Calculated properties

Sr2IrO2S2 in Imm2 / r²SCAN / net magnetic moment μ 0.14 Bohr magnetons per atom
orthorhombic FeCoNi2 in Pmmm / revPBE / net magnetic moment μ 1.40 Bohr magnetons per atom
orthorhombic HfTi2VO8 in Pmmm, +1% uniaxial deformation along [001] / PBE / net magnetic moment μ 0.08 Bohr magnetons per atom
Fe3Co2Ni7 in P-4m2, +2.4% biaxial strain in the (001) plane / PW91 / net magnetic moment μ 1.35 Bohr magnetons per atom
Ni3SO6 in R3, on the lattice of Ni3SeO6 / r²SCAN / net magnetic moment μ 0.60 Bohr magnetons per atom
monoclinic Na3FeO3 in P21/c / r²SCAN / net magnetic moment μ 0.00 Bohr magnetons per atom
monoclinic Mg2CoTa2O8 in C2/c / r²SCAN / net magnetic moment μ 0.23 Bohr magnetons per atom
monoclinic CuMnO2 in C2/m, -1.5% uniaxial deformation along [010] / PBEsol / net magnetic moment μ 1.00 Bohr magnetons per atom
rhombohedral NiPt in R-3m / PBEsol / net magnetic moment μ 0.49 Bohr magnetons per atom; vs lab value: Ni0.5Pt0.5 (alloy, Fm-3m): saturation moment per atom 0.22 μB (average moment per atom)
monoclinic Cu2CoF5 in C2/c / r²SCAN / net magnetic moment μ 0.50 Bohr magnetons per atom
rhombohedral NiFe in R-3m / r²SCAN / net magnetic moment μ 0.00 Bohr magnetons per atom; vs lab value: Fe0.5Ni0.5 (alloy, Fm-3m): saturation moment per atom 1.69 μB (experimental value quoted from Swartzendruber et al.)
hexagonal NbReS4 in P-6m2 / LDA / net magnetic moment μ 0.00 Bohr magnetons per atom
monoclinic Zr2FeSe2S2 in Cm / PBE / net magnetic moment μ 0.29 Bohr magnetons per atom
Co2PdPtCu4 in P4mm, at 15 GPa / PBE / net magnetic moment μ 0.46 Bohr magnetons per atom
Rb2ZnV2O7 in Cc / r²SCAN / net magnetic moment μ 0.00 Bohr magnetons per atom
hexagonal CoMg in P-6m2 / PBEsol / net magnetic moment μ 0.64 Bohr magnetons per atom